DFT results

Q: What does HSE06+D3(BJ) give for Mo2VReS8 (space group Imm2)?
A: The mean atomic volume is 16.3 Å³/atom.

Q: What does LDA give for Ir₂Nb (space group #227)?
A: The mean atomic volume is 15.7 Å³/atom.

Q: What does SevenNet-0 (machine-learned potential) give for Ga₅P₂BiSb₂ (space group #160)?
A: The mean atomic volume is 26.6 Å³/atom.

Q: What does r2SCAN give for B-type Sc₂O₃ (space group #12)?
A: The mean atomic volume is 11.2 Å³/atom.
As measured, Sc2O3 (Ia-3) has a volume of 11.80 Å³/atom (diffraction).

Q: What does PBEsol+D3 give for ordered InP₀.₅As₀.₅ (space group #156)?
A: The mean atomic volume is 26.1 Å³/atom.

Task: estimate the CHGNet 0.3.0 (machine-learned potential) result for VRh3 (space group Pm-3m) (+1.6% biaxial strain in the (111) plane).
Answer: mean atomic volume 14.1 Å³/atom
As measured, unstrained VRh3 (Pm-3m) has a volume of 13.66 Å³/atom (diffraction).

Q: What does PBEsol give for Al₂BeSiN₄ (space group #121)?
A: The mean atomic volume is 9.4 Å³/atom.

Q: What does PET-OMat-S (machine-learned potential) give for MoN (space group #194) (+2.4% uniaxial strain along [1-100])?
A: The mean atomic volume is 10.2 Å³/atom.
As measured, unstrained MoN (P63mc) has a volume of 10.01 Å³/atom (diffraction).

Q: What does r2SCAN give for La₂YbO₄I (space group #123)?
A: The mean atomic volume is 19.9 Å³/atom.

Q: What does r2SCAN give for HfPo (space group P63/mmc)?
A: The mean atomic volume is 25.8 Å³/atom.
In the lab, it shows a volume of 23.95 Å³/atom (diffraction).

Q: What does MACE-MPA-0 (machine-learned potential) give for Cu₂SrGeS₄ (space group #121) (remark: doubtful: it relaxed to a cell whose proportions differ from the given one's by over 8%)?
A: The mean atomic volume is 21.4 Å³/atom.
In the lab, Cu2SrGeS4 (P32) shows a volume of 20.81 Å³/atom (diffraction).

Q: What does r2SCAN+rVV10 give for RuGe₄ (space group #152)?
A: The mean atomic volume is 17.2 Å³/atom.

Task: estimate the GFN1-xTB (tight binding) result for AlGaPAs (space group #25).
Answer: mean atomic volume 22.2 Å³/atom

Q: What does HSE06 give for PdSr₃La (space group #107)?
A: The mean atomic volume is 44.9 Å³/atom.

Q: What does PBEsol give for NiPtTi₂ (space group #11)?
A: The mean atomic volume is 14.1 Å³/atom.

Q: What does rev-vdW-DF2 give for Ge₂W₂S₃Se₅ (space group #156)?
A: The mean atomic volume is 20.6 Å³/atom.

Q: What does HSE06 give for WY₂ (space group #139) (at 2 GPa)?
A: The mean atomic volume is 25.6 Å³/atom.

Q: What does r2SCAN give for Zr₇C₃N₄ (space group #166) (-1% uniaxial strain along [11-20])?
A: The mean atomic volume is 12.5 Å³/atom.

Task: estimate the HSE06 result for CoCaSb₂ (space group #129) (at 6 GPa) (remark: doubtful).
Answer: mean atomic volume 21.8 Å³/atom

Q: What does HSE12s give for Ga₄Pd₂Sc (space group #166) (+2% uniaxial strain along [11-20])?
A: The mean atomic volume is 16.9 Å³/atom.

Task: estimate the SevenNet-0 (machine-learned potential) result for layered NbLiO₂.
Answer: mean atomic volume 9.9 Å³/atom
Experimentally, it has a volume of 9.66 Å³/atom (diffraction).

Task: estimate the r2SCAN result for Hg4SSe2Te (space group P-4m2).
Answer: mean atomic volume 30.2 Å³/atom

Task: estimate the r2SCAN result for Ga₄Ir₂Sc (space group #166).
Answer: mean atomic volume 16.0 Å³/atom

Task: estimate the r2SCAN result for HgCu₂SiSe₂Te₂ (space group #42).
Answer: mean atomic volume 25.3 Å³/atom